Computed values

orthorhombic ordered Ge0.25Si0.75 (space group #63), uniaxially strained by +1.5% along [001]; WC; theoretical minimum vertical band gap: 0.446 eV
molybdenum trioxide, 2D sheet, +0.75% equibiaxial in-plane strain; HSE06; theoretical minimum vertical band gap: 4.005 eV
orthorhombic SnGe2O6 (space group #21); HSE06; theoretical minimum vertical band gap: 4.392 eV
rock salt strontium selenide (space group #225); GW (G0W0@PBE); theoretical minimum vertical band gap: 4.104 eV; vs lab value: smallest direct gap 4.47 eV (single crystal, optical spectra)
monoclinic Al3YO6 (space group #12); HSE06@PBE; theoretical minimum vertical band gap: 6.381 eV
W2Mo2S3Te5 (space group Pm), -1.2% biaxial strain in the (001) plane; PBE0@PBE; theoretical minimum vertical band gap: 1.584 eV
orthorhombic BaSi6N8 (space group #44), +1.8% [001]/[010] shear strain; HSE06@PBE; theoretical minimum vertical band gap: 5.003 eV
monoclinic PtSnS2Se2 (space group #12); r²SCAN+rVV10; theoretical minimum vertical band gap: 1.185 eV